Calculated properties

| Compound | Space group | Case | Method | Remark | net spin moment [μ_B/atom] | measured |
|---|---|---|---|---|---|---|
| MnBaCO3F2 | P63/m | (0001)-layered antiferromagnetic order | PBE0-1/3 | - | 0.00 | - |
| PtMn3 | Pm-3n | - | DFT (r2SCAN) | - | 2.96 | - |
| Ni6Pd4Co3Fe | Pm | - | DFT (PBEsol) | - | 0.95 | - |
| Co2Cu5Ni5 | C2/m | +1.5% biaxial strain in the (001) plane | DFT (r2SCAN) | - | 0.54 | - |
| MoV2CrO6 | R3 | (0001)-plane biaxial strain: -2.4% | DFT (PBEsol) | - | 0.06 | - |
| Ni7LaO12 | Im-3 | - | hybrid DFT (HSE06) | - | 0.35 | - |
| RuZrSr2O6 | Fm-3m | - | DFT (PBEsol) | - | 0.20 | - |
| PtCoBa2N | P4/mmm | under 6 GPa pressure | DFT (PBEsol) | - | 0.00 | - |
| FeV | P4/mmm | - | DFT-LDA | - | 0.34 | FeV (CuZn type, Pm-3m): saturation moment per atom = 0.49 μB (0 K, ordered state) |
| Heusler SnCo2Zr | Fm-3m | - | WC | - | 0.50 | saturation moment per atom = 0.41 μB |
| CrRbSe2 | R-3m | - | hybrid DFT (HSE06) | - | 0.75 | - |
| PbCoF4 | C2/m | - | DD-r²SCANH | - | 0.50 | - |
| In2Pu | Fd-3m | - | hybrid DFT (HSE06) | - | 1.99 | - |
| NiFe3 | P2/m | - | MS1 | - | 2.16 | - |
| AlFeCu2 | Fm-3m | - | DFT (r2SCAN) | not the ground state | 0.78 | - |
| FeRu2Zr3 | P4/mmm | under 12 GPa pressure | SCAN+rVV10 | - | 0.07 | - |
| IrCoAl2 | P4/mmm | +3% biaxial strain in the (001) plane, other dimensions held | hybrid DFT (HSE06) | - | 0.20 | - |
| TaMnSe5 | P21/m | +1.5% uniaxial strain along [010] | hybrid DFT (HSE06) | not the ground state | 0.56 | - |
| VBiF6 | R-3 | - | LDA+U | - | 0.25 | - |
| InFeY | C2/m | - | vdW-DF-cx | - | 0.54 | - |
| GdKTe2 | R-3m | - | DFT (r2SCAN) | - | 1.75 | - |
| RbCuMnTe2 | I-4m2 | -2.4% uniaxial strain along [001] | HSE12s | - | 1.00 | - |
| CoW5 | Cmmm | - | DFT (PBEsol) | - | 0.26 | - |
| L12 PtFe3 | Pm-3m | (111)-plane biaxial strain: +1% | r²SCAN+SOC | - | 2.33 | unstrained PtFe3 (Cu3Au (L1_2) type, ordered, Pm-3m): saturation moment per atom = 2.2 μB (extrapolated to 0 K, magnetization) |